DFT results

Task: estimate the DFT (PBEsol) result for Ru₂V (Immm) (+1.6% equibiaxial strain in (100)).
Answer: V/N 13.6 Å³ per atom

Q: What does optB86b-vdW give for ordered Ga₀.₈Al₀.₂P₀.₈As₀.₂ (Imm2) (remark: doubtful: it includes the strain energy of another functional's geometry)?
A: The E_f is -0.44 eV atom⁻¹.

Q: What does vdW-DF3-opt2 give for TiNbS (P4/nmm)?
A: The calculated electronic band gap is 0.00 eV.

Q: What does hybrid DFT (HSE06) give for ordered Cs₂AuSb₀.₅As₀.₅ (Amm2)?
A: The calculated smallest direct gap is 1.638 eV, the hole effective mass (harmonic mean over directions) is 1.106 mₑ, the modulus of rigidity (Hill average) is 4.77 GPa, the aggregate Young's modulus Y (VRH) is 12.92 GPa, the ν_VRH is 0.353 and the vL (polycrystal) is 1.911 km/s.

Q: What does rSCAN give for ordered Ge₀.₇₅Si₀.₂₅C (P-6m2)?
A: The calculated electronic band gap is 1.74 eV.

Task: estimate the DFT (PBEsol) result for MgLiRbSe₂ (I-4m2).
Answer: electron effective mass m* 0.22 mₑ

Task: estimate the DFT (r2SCAN) result for delafossite CoPdO₂ (R-3m) (+2.4% [11-20]/[1-100] shear strain).
Answer: near-Fermi-level density of states (DOS, window half-width ≈ 0.2 eV) 0.127 states/eV per atom, Drude plasma energy ħω_p averaged over directions 3.768 eV, (ρλ)_avg over directions 23.25 10⁻¹⁶ Ω m², strain energy Es 1.736 meV per atom and shear stress 2.391 GPa
As measured, CoPdO2 (R-3m) has a plasma energy of 4.13 eV (in the basal plane, at 295 K, from the optical conductivity, on a single crystal).

Task: estimate the optB86b-vdW+SOC result for CdZn₂Fe₉ (Cmmm) (remark: doubtful).
Answer: near-Fermi-level density of states (DOS, window half-width ≈ 0.4 eV) 1.056 states/eV per atom, maximum site-projected spin moment 1.762 Bohr magnetons and magnitude of the largest atomic orbital magnetic moment 0.062 Bohr magnetons

Q: What does PBEsol+SOC give for ZnCaSi (P6₃/mmc)?
A: The near-Fermi-level density of states (DOS, window half-width ≈ 0.2 eV) is 0.249 states/eV per atom.

Task: estimate the PBEsol+D3 result for Ag₂BeSiS₄ (I-42m).
Answer: calculated electronic band gap 1.45 eV

Task: estimate the hybrid DFT (HSE06) result for ordered KAuSe₀.₇₅S₀.₂₅ (Pm).
Answer: calculated electronic band gap 2.85 eV

Q: What does hybrid DFT (HSE06) give for Hf₂N₂Se (P6₃/mmc) (remark: without LO-TO splitting)?
A: The highest optical phonon frequency at Γ is 658 1/cm.

Q: What does DFT (r2SCAN) give for ordered BaPdTe₀.₂₅Se₀.₇₅ (Imm2)?
A: The V/N is 26.6 Å³ per atom.

Q: What does hybrid DFT (HSE06) give for HfSc₂Te₄ (Cmmm) (+2% equibiaxial strain in (001))?
A: The near-Fermi-level density of states (DOS, window half-width ≈ 0.2 eV) is 0.457 states/eV per atom, the strain energy Es is 7.026 meV per atom and the average in-plane stress (tensile positive) is 1.999 GPa.

Q: What does PET-OMat-S (machine-learned potential) give for NiLiMg₂ (P4/mmm) (remark: without LO-TO splitting)?
A: The highest optical phonon frequency at Γ is 411 1/cm.

Q: What does GW (G0W0 from r²SCAN) give for SbInF₆ (R-3) (fixed SbRhF₆ cell)?
A: The calculated electronic band gap is 5.53 eV.

Q: What does hybrid DFT (HSE06) give for ZnAg₂SiS₄ (Pc) (-1% axial strain in the [001] direction)?
A: The a-axis lattice constant is 6.433 Å, the b-axis length is 6.627 Å, the length of lattice vector c is 10.11 Å, the mass density is 4.305 g cm⁻³, the average nearest-neighbor distance is 2.263 Å and the shortest center-to-vertex distance in the Ag coordination polyhedron is 2.533 Å.
Experiment gives unstrained ZnAg2SiS4 (monoclinic, Pc) a density of 4.366 g/cm³ (calculated from X-ray cell).

Q: What does hybrid DFT (HSE06) give for ordered Ba₀.₅Sr₀.₅ScTe₃ (Cm)?
A: The calculated electronic band gap is 1.67 eV.

Q: What does r²SCAN-L give for InAlN2 (R-3m) (at 10 GPa)?
A: The V/N is 10.0 Å³ per atom.

Q: What does vdW-DF3-opt1 give for HfPbSc₂O₆ (R3)?
A: The V/N is 12.9 Å³ per atom.

Task: estimate the PET-MAD-S 1.6 (machine-learned potential) result for Ga₂Al₂As₃Bi (Fmm2).
Answer: E_f -0.36 eV atom⁻¹

Q: What does MACE-MPA-0 (machine-learned potential) give for Hf2MoFe (Fm-3m)?
A: The V/N is 17.0 Å³ per atom.

Q: What does DFT (r2SCAN) give for VTi₂Si₂ (P4/mbm)?
A: The near-Fermi-level density of states (DOS, window half-width ≈ 0.2 eV) is 0.495 states/eV per atom.

Q: What does SevenNet-0 (machine-learned potential) give for Al₃NiRu₂ (P-3m1) ((0001) in-plane biaxial strain of +4.5%, no out-of-plane cell relaxation) (remark: without LO-TO splitting)?
A: The highest optical phonon frequency at Γ is 254 1/cm.

Task: estimate the r²SCAN+rVV10 result for AlMoOCl₄ (C2/m).
Answer: mass density 3.083 g cm⁻³, average nearest-neighbor distance 2.165 Å, a-axis lattice constant 11.94 Å, b-axis length 3.754 Å, length of lattice vector c 7.056 Å and β (conventional cell) 107.0 °

Task: estimate the DFT (PBEsol) result for Al₄Mo₃Nb (Pm).
Answer: lowest q = 0 optical phonon frequency ν_opt (minus sign if imaginary) 110.4 1/cm

Task: estimate the DFT (PBEsol) result for Ga₇P₂N₃Sb₂ (R3m).
Answer: V/N 18.0 Å³ per atom

Task: estimate the DFT (LDA) result for zirconium germanate (ZrGeO₄) (I4₁/amd) (-0.5% equibiaxial strain in (001)).
Answer: calculated electronic band gap 4.34 eV

Task: estimate the DFT (r2SCAN) result for ordered Cd₀.₅Mg₀.₅S₀.₅Se₀.₅ (R3m).
Answer: V/N 25.7 Å³ per atom

Q: What does DFT (PBEsol) give for LuLiC₂O₆ (R-3) ([0001] axis strained by +2.4%, remaining dimensions unchanged)?
A: The static dielectric constant ε0 is 12.8.

Q: What does AM05 give for ordered InSb₀.₇₅P₀.₂₅ (Cm) (remark: doubtful: it includes the strain energy of another functional's geometry)?
A: The E_mix (ref. InSb and InP, both P63mc) is 37.98 meV per atom.

Task: estimate the DFT (PBEsol) result for ordered In₀.₂Ga₀.₈As₀.₂Sb₀.₈ (R3m).
Answer: V/N 28.5 Å³ per atom